Measurements on unstrained Sb2S3 (Pnma) find a volume of 24.25 Å³/atom (173 K, diffraction). Sb2S3 in No. 12 (ε_biax = +3% in the (001) plane) was studied in r2SCAN+D3(BJ), where its volume equals 26.2 Å³ per atom.
AlInTi4C2 in No. 187 was studied in PET-OMAD-S (machine-learned potential), where its volume equals 14.1 Å³ per atom.
CsCl-type LiMg was studied in optB88-vdW, where its volume equals 20.2 Å³ per atom.
Within SevenNet-l3i5 (machine-learned potential), RhPtCu6 in P-6m2 is found to have a volume of 12.7 Å³ per atom.
Within GGA-PBEsol, AlGaNSb in No. 156 is found to have a volume of 17.4 Å³ per atom.
Within MACE-MPA-0 (machine-learned potential), TiHfSrBaO6 in No. 25 is found to have a volume of 13.8 Å³ per atom.
Within Tersoff (force field), GeSi2 in No. 119 (+1% uniaxial strain parallel to [001]) is found to have a volume of 20.9 Å³ per atom.
Within SevenNet-l3i5 (machine-learned potential), NbAl2SrO6 in No. 121 is found to have a volume of 10.3 Å³ per atom.
In experiments on unstrained TaC (Fm-3m), the volume is 11.04 Å³/atom (diffraction). rock salt TaC (-2% uniaxial strain parallel to [111]) was studied in GGA-PBE, where its volume equals 11.1 Å³ per atom.
AlGa2As3 in No. 119 was studied in PET-MAD-S 1.6 (machine-learned potential), where its volume equals 22.9 Å³ per atom.
HfZr3N4 in R-3m (-0.75% uniaxial strain along [0001]) was studied in GGA-PBEsol, where its volume equals 11.7 Å³ per atom.
In experiments on unstrained NbCrN (P4/nmm), the volume is 11.36 Å³/atom (diffraction). NbCrN in P4/nmm (-0.5% biaxial strain in the (001) plane) was studied in rev-vdW-DF2, where its volume equals 11.1 Å³ per atom.
B2NP in No. 160 (ε_biax = -2.4% in the (0001) plane) was studied in GGA-PBEsol, where its volume equals 8.4 Å³ per atom.
SrHF in F-43m (+0.75% biaxial strain in the (001) plane) was studied in AM05, where its volume equals 16.4 Å³ per atom.
Experiment gives SnF2 (P212121) a volume of 18.11 Å³/atom (diffraction). Within PET-MAD-S 1.6 (machine-learned potential), beta-SnF2 in No. 19 is found to have a volume of 18.0 Å³ per atom.
Within GGA-PBE, LiNaC2 in No. 44 is found to have a volume of 15.4 Å³ per atom.